Simulation summary

Q: What does DFT (r2SCAN) give for SnS2 in I-42d?
A: The average volume per atom is 29 A^3/atom.

Q: What does PET-OMAD-S (machine-learned potential) give for Nb3V in Fm-3m?
A: The average volume per atom is 16 A^3/atom.

Task: estimate the DFT (r2SCAN) result for neutral interstitial H in polar orthorhombic ZrO2 (24-atom simulation cell, O-rich chemical potentials) (remark: doubtful: it includes the strain energy of another functional's geometry).
Answer: ΔE_f 2.6 eV

Q: What does GLLB-SC give for GeTe in Ibam?
A: The calculated E_gap is 0.3 eV.
In experiments on GeTe (R3m), the optical gap is 0.8 eV (crystalline, approximate absorption edge, probably Burstein-shifted above the true gap).

Q: What does HSE06@PBE give for wurtzite BP in P63mc?
A: The calculated max. energy gap near E_F is 1.763 eV and the calculated energy separation between the highest filled and lowest empty states is 1.763 eV.
Measurements on BP (zinc blende, F-43m) find a band gap of 2.0 eV.

Q: What does PBE0@PBE give for Cd2HgSTe2(010) in Imm2 (4.5 Å slab)?
A: The calculated lowest direct bandgap is 2.885 eV.

Task: estimate the DFT (LDA) result for ordered Ga0.5Al0.5(100) in Aem2 (9.1 Å slab).
Answer: surface formation energy 0.9 J m-2

Task: estimate the DFT (PBEsol) result for Mg2CdO3(110) in I4/mmm (4.4 Å slab).
Answer: surface formation energy 0.7 J m-2

Q: What does DFT (PBEsol) give for Hf2TiC2O(110) in I4/mmm (6.8 Å slab)?
A: The average distance from each atom to its closest neighbor is 2.148 Å, the geometric slab thickness excluding atomic radii is 4.658 Å and the shortest interatomic distance d_min is 2.011 Å.

Task: estimate the DFT (PBEsol) result for La3Au4Sn4 in Immm.
Answer: density of states within about 0.4 eV of the Fermi energy 0.320 states/eV per atom

Q: What does DFT (PBEsol) give for LaBiO3 in R3c?
A: The lattice parameter a is 6.235 Å and the c is 14.83 Å.

Task: estimate the HSE06@PBE result for a free-standing 2D crystal of MoTeSe in C2/m (layer count 2).
Answer: calculated E_gap 1.5 eV

Q: What does DFT (PBE) give for ordered Ga0.5Al0.5As0.5Sb0.5(11-20) in R3m (4.1 Å slab) (remark: doubtful: it includes the strain energy of another functional's geometry)?
A: The surface formation energy is 0.4 J m-2.

Q: What does DFT (PBE) give for NiAl(10-10) in R-3m (6.2 Å slab) (remark: doubtful: it includes the strain energy of another functional's geometry)?
A: The surface formation energy is 1.6 J m-2.

Task: estimate the DFT (PBE) result for Cs2Pb2I5Br in I4/mmm.
Answer: polycrystalline shear wave velocity 1.222 km s⁻¹ and Debye temperature (elastic) 109.8 K

Q: What does DFT (PBEsol) give for a Cu atom occupying an Ir lattice site in cubic Laves phase SrIr2 (1 out of 16) (remark: doubtful: it includes the strain energy of another functional's geometry)?
A: The substitution energy E_sub is -0.2 eV.

Task: estimate the hybrid DFT (HSE06) result for a free-standing 2D crystal of WS2.
Answer: valence band maximum below the vacuum level 6.1 eV

Task: estimate the PBE0 result for a neutral Te-on-In antisite in chalcopyrite AgInTe2 (supercell of 32 atoms) (remark: doubtful).
Answer: total magnetization of the cell 1 μ_B and maximum site-projected spin moment 0.302 μ_B

Task: estimate the PBE+D3(BJ) result for ordered In0.5Al0.5N(11-20) in P3m1 (5.0 Å slab).
Answer: valence band maximum below the vacuum level 5.1 eV

Q: What does DFT (PBEsol) give for Cr2Te3(11-20) in R-3 (10.2 Å slab)?
A: The average distance from each atom to its closest neighbor is 2.632 Å, the geometric slab thickness excluding atomic radii is 9.038 Å and the shortest interatomic distance d_min is 2.587 Å.

Task: estimate the CHGNet 0.3.0 (machine-learned potential) result for the (001) surface of stishovite (SiO2) in P42/mnm (6.7 Å film).
Answer: surface formation energy 2.2 J m-2
Experimentally, SiO2 (phase not stated) has a mean surface energy of 0.287 J/m² (surface free energy in vacuo).

Q: What does HSE06@PBE give for the (10-10) surface of wurtzite GaN in P63mc (11.2 Å film)?
A: The EA is 3.9 eV.
In experiments on it, the electron affinity is 4.06 eV ((10-10) face, scanning tunnelling spectroscopy in vacuum).

Q: What does DFT (PBE) give for a Mg atom occupying an In lattice site in ordered In0.5Al0.5P0.5Sb0.5 in P3m1 (11.1% Mg doping)?
A: The lattice parameter a is 4.208 Å, the c is 7.197 Å, the average bond length at the dopant site (4 nearest neighbors) is 2.662 Å and the lattice volume change on a per-atom basis is -1.286 %.

Task: estimate the PBE+D3(BJ) result for Bi substituting for Te (next to 1 Mo and 2 W) in W3MoSe4Te4 in Pmm2 (1 in 8).
Answer: lattice parameter a 3.374 Å, b lattice parameter 13.45 Å, c 5.857 Å, average bond length at the dopant site (3 nearest neighbors) 2.865 Å and lattice volume change on a per-atom basis 0.262 %